Pd5Si2 in C2/c by MACE-MPA-0 (machine-learned potential) => V/N 15.0 A^3/atom
Hf2Ni4ZnGa in P-3m1, -1.6% uniaxial strain along [1-100] by DFT-PBEsol => V/N 13.8 A^3/atom
PtNiTe₁₀ in C2/m, #12, -2% biaxial strain in the (001) plane by DFT (r2SCAN) => V/N 28.7 A^3/atom
AlCuSSe in I2₁2₁2₁, #24, +2% biaxial strain in the (010) plane by SevenNet-l3i5 (machine-learned potential) => V/N 20.7 A^3/atom
Al₅In₂As₄P₃ in R3m, #160 by hybrid DFT (HSE06) => V/N 23.3 A^3/atom
Be₄CsP₃ in P4/mmm, #123 by DFT (r2SCAN) => V/N 17.1 A^3/atom
Cu₅Co₄ in I4/mmm, #139 by SevenNet-0 (machine-learned potential) => V/N 11.3 A^3/atom
Cu3Au-type Ni₃Pt, +1% biaxial strain in the (111) plane by DFT-PBEsol => V/N 11.8 A^3/atom
L12 Ru₃Nb, +2.4% uniaxial strain along [110] by PET-OMat-S (machine-learned potential) => V/N 15.0 A^3/atom
Ba2PbS3 in P-3m1, P3m1 order with 33% unlike pairs by DFT (r2SCAN) => V/N 30.9 A^3/atom
TiNi2Al5 in I4/mmm by DFT (r2SCAN) => V/N 13.6 A^3/atom
NiCoRuV in Pmmm, #47 by DFT-PBEsol => V/N 11.5 A^3/atom
HgSn₂Pb₃S₆ in C2/m, #12 by DFT (r2SCAN) => V/N 25.5 A^3/atom
MoAl2SbO8 in Cmmm by DFT-PBEsol (remark: not the ground state) => V/N 10.2 A^3/atom
SnGe₃Te₄ in Pmmm, #47, at 1 GPa by DFT-PBEsol => V/N 26.6 A^3/atom
Al₂In₄P₅As in P3m1, #156, +1.6% biaxial strain in the (0001) plane by hybrid DFT (HSE06) => V/N 24.8 A^3/atom
BaTaRhO6 in P312 by DFT (r2SCAN) => V/N 15.4 A^3/atom
Mg4In4Al in Cm by DFT (r2SCAN) => V/N 22.4 A^3/atom
PdCo in R3̄m, #166, at 9 GPa by EAM (force field) => V/N 12.6 A^3/atom
Ta in Fm3̄m, #225 by DFT-PBEsol => V/N 18.2 A^3/atom [experiment: Ta (P-421m): volume 18.44 Å³/atom (295 K, diffraction)]
Bi₂ErLi₃ in P3̄m1, #164 by DFT-PBEsol => V/N 22.1 A^3/atom
Co2NiGe in P4/mmm by hybrid DFT (HSE06) (remark: doubtful) => V/N 12.2 A^3/atom
WV₂HfO₁₀ in P4, #75, at 5 GPa by PET-MAD-S 1.6 (machine-learned potential) => V/N 12.3 A^3/atom
CoNb₁₅ in Cmmm, #65, -1.6% uniaxial strain along [010] by PET-MAD-S 1.6 (machine-learned potential) => V/N 17.6 A^3/atom
K2LaNb5O15 in P4/mbm, -1.2% biaxial strain in the (001) plane by CHGNet 0.3.0+D3(BJ) (machine-learned potential) => V/N 13.7 A^3/atom
SnZr₂SSe₅ in Cm, #8, +1.6% biaxial strain in the (001) plane by BEEF-vdW => V/N 29.2 A^3/atom
In₂S₃ in R3̄m, #166 by rev-vdW-DF2 => V/N 24.4 A^3/atom [experiment: In2S3 (R-3c): volume 21.83 Å³/atom (diffraction)]
AuSr₂AsO₆ in C2/m, #12 by DFT-PBEsol => V/N 13.2 A^3/atom
Rh₂YP₂ in P4/nmm, #129, +2% uniaxial strain along [001] by DFT-PBEsol => V/N 15.7 A^3/atom
Al₄Ga₂P₃Sb₃ in P4̄m2, #115, P-4m2 order with 22% unlike pairs by DFT (r2SCAN) => V/N 24.6 A^3/atom
RbAmO2F2 in R-3m by DFT (r2SCAN) (remark: doubtful: the cells may be in different spin or electronic states, so their differences needn't come from the stated change) => V/N 17.4 A^3/atom
Mn₂Cu₂TeO₆ in C2/m, #12 by PET-OMat-S (machine-learned potential) (remark: not the ground state) => V/N 14.5 A^3/atom